Simulation summary

When argyrodite-type Ag<sub>7</sub>AsS<sub>6</sub> is calculated with HSEsol, the unit-cell parameter a is 10.397 Å. In experiments on Ag7AsS6 (P213), a = 10.475 Å (diffraction).
When alpha-caesium chloride (space group Pm-3m) is calculated with BLYP, the frequency of the q = 0 transverse optical mode is 60.5 cm^-1. In the lab, it shows a zone-centre TO phonon of 101 cm⁻¹ (single crystal, 298 K).
We ran PBE0 on RuGa2 (space group Fddd) and found that its V/N is 13.9 Å3/atom.
We ran r2SCAN+D3 on disodium hexatitanate (space group C2/m) and found that its unit-cell parameter a is 15.005 Å, its b-axis length is 3.718 Å, its unit-cell parameter c is 9.180 Å and its lattice angle β is 98.80 deg.
We ran B3LYP on FeGa3 (space group P42/mnm) (on the r2SCAN structure) and found that its theoretical direct gap E<sub>g</sub>^dir is 1.93 eV.
We ran HISS on BaLa2In2S7 (space group Pbam) (on the r2SCAN structure) and found that its theoretical energy gap is 2.63 eV.
We ran optB86b-vdW on Hf<sub>5</sub>Sn<sub>3</sub> (space group P6<sub>3</sub>/mcm) and found that its unit-cell parameter a is 8.382 Å and its unit-cell parameter c is 5.678 Å. Experiment gives Hf5Sn3 (P63/mcm) a = 8.366, c = 5.708 Å (powder X-ray diffraction).
We ran vdW-DF2 on cerium tetraboride (space group P4/mbm) and found that its magnetic moment per atom is 0.09 μB/atom.